PBEsol gives AlGaB₂N₄ (space group Amm2) a lattice constant a of 2.805 Å, a b of 5.604 Å, a cell parameter along the c axis of 8.353 Å, a calculated density of 4.409 g/cc, a mean nearest-neighbor separation of 1.692 Å and a distance from aluminum to the closest atom in its first coordination shell of 1.851 Å.

PBE predicts that Sc₅InN₆ (space group Cmmm) (+3% shear strain between [100] and [001]) has an E(ε) − E(0) of 5.065 meV per atom and a tangential stress of 4.584 GPa.

MACE-MPA-0 (machine-learned potential) gives fluorite hafnium(IV) oxide (remark: without LO-TO splitting) an ω_max(Γ) of 575 cm^-1. In the lab, HfO2 (P21/c) shows a highest zone-centre phonon of 773 cm⁻¹ (Raman scattering).

r2SCAN predicts that Co₂Cu₃Al₅ (space group P4/mmm) (on the lattice of Pt2Cu3Al5) (remark: doubtful: the k-mesh, or the interpolation on it, may be too coarse) has a DOS near E_F (about ±0.2 eV) of 0.303 states/eV per atom and a spin polarization near the Fermi level of 3.61 %.

GW (G0W0 from PBEsol) predicts that CaZnO2 (space group I41/amd) has a calculated bandgap energy of 4.07 eV.

r2SCAN+rVV10 predicts that CoFe (space group P3m1) has a total magnetic moment per atom of 2.22 μ_B/atom. Experiment gives CoFe (ordered CsCl type, Pm-3m) a saturation moment per atom of 2.5 μB (298 K, atomically ordered, approximate value).

GFN1-xTB (tight binding) predicts that Ge₅Si (space group I4̄m2) has a cell volume per atom of 23.9 Å³ per atom.

PBE+D3(BJ) predicts that WMoSe₂Te₂ (space group P3m1) (-1.5% biaxial strain in the (0001) plane) has a lattice constant a of 3.331 Å, a cell parameter along the c axis of 13.26 Å, a calculated density of 9.033 g/cc, a mean nearest-neighbor separation of 2.588 Å, a distance from molybdenum to the closest atom in its first coordination shell of 2.525 Å and a longest center-to-vertex distance in the Mo coordination polyhedron of 2.699 Å.